DFT results

compound, symmetry, case, experimental value, theory, result
ZrOS, P213, "Cl substituting for S, 1 in 8", -, DFT (PBE), lattice parameter a 5.750 angstrom; average distance from the impurity site to the 11 nearest atoms 2.949 angstrom; change in cell volume per atom 0.254 %
HfZr2N3, P-3m1, "point defect O_N (next to 3 Hf and 3 Zr), 1 in every 12 substituted", -, DFT (PBEsol), lattice parameter a 3.206 angstrom; lattice parameter c 7.861 angstrom; average distance from the impurity site to the 6 nearest atoms 2.330 angstrom; change in cell volume per atom 0.098 %
MgBi, P-6m2, -, -, DFT (PBEsol), lattice parameter a 3.647 angstrom; lattice parameter c 4.635 angstrom; mass density 7.257 g/cm3; mean nearest-neighbour distance 3.131 angstrom; closest atom–atom distance 3.131 angstrom
ZrSe2, P63/mmc, -, ZrSe2 (P-3m1): density = 5.47 g/cm³, PBE+D3(BJ), lattice parameter a 3.663 angstrom; lattice parameter c 12.61 angstrom; mass density 5.649 g/cm3; mean nearest-neighbour distance 2.704 angstrom; mean interlayer distance 6.303 angstrom
wurtzite AlN, -, "point defect C_N, x_C = 6.25%", -, DFT (r2SCAN), lattice parameter a 3.127 angstrom; lattice parameter c 4.962 angstrom; average distance from the impurity site to the 4 nearest atoms 1.963 angstrom; change in cell volume per atom 1.135 %
InGaP2, P3m1, "Ru substituting for Ga (site 1 of 3), 1 in 9", -, DFT (PBE), lattice parameter a 4.053 angstrom; lattice parameter c 19.83 angstrom; average distance from the impurity site to the 4 nearest atoms 2.294 angstrom; change in cell volume per atom -0.410 %
ScNi2, Fd-3m, "Cu substituting for Ni, 6.25% Cu", -, DFT (PBE), lattice parameter a 6.930 angstrom; average distance from the impurity site to the 6 nearest atoms 2.455 angstrom; change in cell volume per atom 0.537 %
CuGaI4, I-4, -, "a = 6.123, c = 11.497 Å (diffraction)", DFT (PBEsol), lattice parameter a 6.136 angstrom; lattice parameter c 11.33 angstrom
Mg2AgZn, Fm-3m, -, -, DFT (PBE), lattice parameter a 6.640 angstrom
GeSi3, Pmma, "P substituting for Ge, 25% P", -, DFT (r2SCAN), lattice parameter a 3.864 angstrom; lattice parameter b 3.860 angstrom; lattice parameter c 10.84 angstrom; average distance from the impurity site to the 4 nearest atoms 2.330 angstrom; change in cell volume per atom -2.293 %
CsSbO3, Pm-3m, "point defect Sn_Sb, x_Sn = 25%", -, DFT (r2SCAN), lattice parameter a 4.153 angstrom; average distance from the impurity site to the 6 nearest atoms 2.145 angstrom; change in cell volume per atom 1.435 %
IrPt2NiSi4, Pm, -, -, DFT (PBE), lattice parameter a 5.453 angstrom; lattice parameter b 3.521 angstrom; lattice parameter c 6.001 angstrom; mass density 10.86 g/cm3; mean nearest-neighbour distance 2.396 angstrom; mean interatomic distance between iridium and its 10 nearest neighbouring atoms 2.652 angstrom